DFT results

formula	space group	theory	calculated bandgap energy [eV]	measured
wurtzite-derived manganese germanium nitride	-	hybrid DFT (HSE06)	2.8	band gap = 2.5 eV (powder, diffuse reflectance)
ZnInS2Cl	I-4, No. 82	hybrid DFT (HSE06)	3.0	-
Li3Ca2PN4	P2_1/m, No. 11	DD-RSH-CAM	4.3	-
TiGe	P2_13, No. 198	DFT (r2SCAN)	0.0	-
LiCdAlTe3	C222, No. 21	hybrid DFT (HSE06)	2.4	-
NiPd3Ge4	P2_1/m, No. 11	DFT (r2SCAN)	0.0	-
CsRbNi9In11	R3m, No. 160	r²SCAN+rVV10	0.0	-
CuW2N3	P-6m2, No. 187	DFT (r2SCAN)	0.0	-